DFT results

## Li₄Ta₃NbO₁₂ (R3)
r²SCAN results
calculated energy band gap: 4.2 eV
experiment: LiNb0.25Ta0.75O3 (alloy, R3c): band gap 4.18 eV (diffuse reflectance)

## Li2H (Pbcn)
r²SCAN+rVV10, for the best-conducting or the mean polarisation results
lowest plasmon energy for the electric field along the most conductive direction or averaged over directions: 2.34 eV

## YAlH₆ (R3̄m)
r²SCAN results
total magnetic moment per atom: 0.0 μ_B/atom

## Cu5ZnO8 (I-4m2)
HSE06 results
cutoff MFP giving half of the total lattice thermal conductivity at 300 K by the BTE with the HSE06 hybrid functional: 61.3 nm
four-phonon scattering fraction for heat-carrying phonons at 300 K (BTE, HSE06): 6.3 %